First-principles data

Formula & Symmetry & Functional & Average volume per atom [Å3/atom] & lab value \\
\hline
La4In2O & I4/mmm & r2SCAN & 30.3 & - \\
CaIn₃Bi₂ & C2/c & PBEsol & 28.1 & - \\
Cs₂CuAuCl₆ & I4/mmm & r2SCAN & 28.3 & - \\
Pb6Sn2Te5S3 & Cm & r2SCAN & 32.2 & - \\
BaSr₂TaN₃ & Amm2 & PBEsol & 20.7 & - \\
Cs2FeH4 & I4/mmm & LDA & 21.4 & - \\
Ca2PtAu & Amm2 & PBEsol & 23.2 & - \\
NaCl-type SnTe & - & optB88-vdW & 33.0 & volume = 31.11 Å³/atom (diffraction) \\
FrLi₂As & Pmmn & r2SCAN & 27.7 & - \\
Tl₂HgSnTe₄ & I4̄2m & vdW-DF3-opt1 & 31.7 & volume = 31.54 Å³/atom (175 K, diffraction) \\
Cu₂La₂O₂SSe & P4mm & PBEsol & 16.8 & - \\
Hf2Pt2InSb & I-42d & PBEsol & 20.9 & - \\
ordered NbMo₀.₅W₀.₅Se₄ & Pmm2 & rVV10 & 22.1 & - \\
Mg₆Se₄TeS & Cm & PBEsol & 26.6 & - \\
Ta₃O₇F & Cmmm & HSE06 & 12.0 & - \\
Cs₂NaScH₆ & Fm3̄m & HSE06 & 18.3 & - \\
Pb4S2SeTe & P4mm & r2SCAN & 29.9 & - \\
RaTe & Fm3̄m & HSEsol+SOC & 45.7 & - \\
Ca₃SeC₃ & P6̄m2 & MACE-MPA-0 (machine-learned potential) & 19.1 & - \\
LiCu₃TiTe₄ & P4̄3m & WC & 24.2 & - \\
Ba3SrCa2Pd3Ag3 & C2 & PET-OMat-S (machine-learned potential) & 30.7 & - \\
ordered Rb₀.₂₅K₀.₇₅Cl₂ & P1 & PET-MAD-S 1.6 (machine-learned potential) & 33.1 & - \\
Nb₆Co₅Rh & C2/m & r2SCAN & 14.2 & - \\
Sr8ZnAg & Cmmm & PBEsol & 41.8 & - \\
Rh₃Zn₂Al & Cmmm & PET-OMAD-S (machine-learned potential) & 13.1 & - \\
Y4SiPTe2 & P2/m & HSE06 & 26.4 & - \\
ordered Mg₀.₄Cd₀.₆Se₀.₄Te₀.₆ & Imm2 & SevenNet-0 (machine-learned potential) & 32.7 & - \\
MnCo₄Pd & P2/m & PBEsol & 11.6 & - \\
In₂STe₂ & Imm2 & r²SCAN+D4 & 33.2 & - \\
HfNbAg2Ge4 & Imma & r2SCAN & 17.2 & - \\
CaPdCuZn & R3m & PET-OMat-S (machine-learned potential) & 20.0 & - \\
Sc6Co3AsP2 & C2 & PBEsol & 16.3 & - \\